- CuPt-type In$_{0.5}$Ga$_{0.5}$As, (11$\bar{2}$0)-oriented surface, 8.3 Å film: PBEsol calculated minimum direct band gap 1.026 eV; vs measured: In0.5Ga0.5As (alloy, F-43m): band gap = 0.72 eV (polycrystal, 300 K, direct, n = 5e16 to 2.5e18 cm-3, photoconductivity)
- clausthalite (PbSe): HSE03 calculated minimum direct band gap 0.561 eV; vs measured: smallest direct gap = 0.29 eV (rocksalt, 300 K)
- zincblende MgSe, (1 1 0)-oriented surface, 6.3 Å film: HSE06@PBE calculated minimum direct band gap 3.670 eV; vs measured: bulk MgSe (zincblende, F-43m): band gap = 4.0 eV
- BaSb$_{2}$O$_{6}$ (P$\bar{3}$1m), (11$\bar{2}$0)-oriented surface, 10.8 Å film: PBE0@PBE calculated minimum direct band gap 4.629 eV
- chalcopyrite ZnSiAs$_{2}$ (I$\bar{4}$2d), (1 1 0)-oriented surface, 4.0 Å film: PBEsol calculated minimum direct band gap 1.181 eV; vs measured: bulk ZnSiAs2 (chalcopyrite, I-42d): smallest direct gap = 2.13 eV (298 K)
- Lu2O3 (P-3m1): HSE06@PBE calculated minimum direct band gap 6.094 eV; vs measured: Lu2O3 (cubic, Ia-3): band gap = 5.8 eV
- Be3ZnSTeSe2 (Cm): PBEsol calculated minimum direct band gap 1.633 eV
- 2H-PbI$_{2}$ (P$\bar{3}$m1), two-dimensional (2D) nanosheet, 2 layers: LDA calculated minimum direct band gap 2.307 eV; vs measured: bulk PbI2 (hexagonal, P-3m1): band gap = 2.32 eV (298 K)
- rock-salt SrS (Fm$\bar{3}$m), (0 0 1)-oriented surface, 17.7 Å film: PBE calculated minimum direct band gap 2.356 eV; vs measured: bulk SrS (NaCl type, Fm-3m): smallest direct gap = 4.83 eV (single crystal, 2 K, direct gap at X point)
- ZnTe (F$\bar{4}$3m), (1 1 0)-oriented surface, 6.4 Å film: HSE06 calculated minimum direct band gap 2.693 eV; vs measured: bulk ZnTe (zinc blende, F-43m): band gap = 2.25 eV
- Ba2TiO4 (I4/mmm): HSE06 calculated minimum direct band gap 3.321 eV
- MgSnN$_{2}$ (R3m), (11$\bar{2}$0)-oriented surface, 3.4 Å film: PBE+D3(BJ) calculated minimum direct band gap 1.315 eV; vs measured: bulk MgSnN2 (alloy, Fm-3m): band gap = 2.3 eV
- TaNbO$_{5}$ (P2$_{1}$/m), (0 1 0)-oriented surface, 9.6 Å film: PBE calculated minimum direct band gap 1.985 eV
- CsCdBr3 (P63/mmc): HSE06@PBE calculated minimum direct band gap 4.006 eV; vs measured: optical gap = 4.1 eV (experimental value quoted from earlier work)
- Ge5Si (P3m1), (11-20) surface, 4.0 Å film, hydrogen-capped: PBE calculated minimum direct band gap 2.088 eV
- GaAl$_{2}$PAs$_{2}$ (Imm2): HSE06@PBE calculated minimum direct band gap 2.310 eV